{"formula": "MnK2I5Br", "sg": "No. 107", "case": "cell parameters taken from Rb2MnI5Br", "xc": "DFT-PBEsol", "remark": "without LO-TO splitting", "top zone-centre optical mode [cm^-1]": 243}
{"formula": "hexagonal FeGe", "sg": "No. 191", "lab value": "FeGe (P213): net moment 0.5 μB/atom (on a bulk sample)", "xc": "LAK", "magnetization M [μB/atom]": 1.20}
{"formula": "SnO2", "sg": "No. 61", "case": "+1.5% (001) biaxial strain", "lab value": "unstrained SnO2 (P42/mnm): volume 11.92 Å³/atom (diffraction)", "xc": "rigid-ion Morse (force field)", "V/N [Å³ per atom]": 11.7}
{"formula": "Ge2Y2S5", "sg": "No. 164", "case": "cell parameters taken from Ge2Bi2S5", "xc": "DFT (LDA)", "computed electronic band gap [eV]": 0.78}
{"formula": "Ta3WZr2", "sg": "No. 166", "xc": "PET-OMat-S (machine-learned potential)", "remark": "without LO-TO splitting", "top zone-centre optical mode [cm^-1]": 227}
{"formula": "PtMo3", "sg": "No. 10", "xc": "r2SCAN+SOC", "density of states N(E) averaged over approximately EF ± 0.2 eV [states/eV per atom]": 0.826, "⟨vF⟩ [10⁵ m/s]": 3.874}
{"formula": "SnTiLi4N4", "sg": "No. 12", "xc": "DFT-HSE06", "computed electronic band gap [eV]": 2.48}
{"formula": "InIr2Hf", "sg": "No. 139", "xc": "BLYP", "V/N [Å³ per atom]": 18.0}
{"formula": "AgZnAu4Cd2Ba2", "sg": "No. 21", "xc": "MACE-MPA-0 (machine-learned potential)", "enthalpy of formation [eV atom⁻¹]": -0.47}
{"formula": "VO2", "sg": "P63/mmc", "xc": "r2SCAN+rVV10", "magnetization M [μB/atom]": 0.28}
{"formula": "K2LiIrBr6", "sg": "P-3m1", "xc": "DFT-r2SCAN", "total (electronic + ionic) dielectric constant": 9.3}
{"formula": "Cd2HgZnTe4", "sg": "Pm", "xc": "PET-OMAD-S+D3(BJ) (machine-learned potential)", "ω_max(Γ) of the simulation cell [cm^-1]": 189.0, "energy relative to the composition-weighted average of Cd3ZnTe4 and Hg3ZnTe4 in their Pm forms [meV/atom]": 1.938}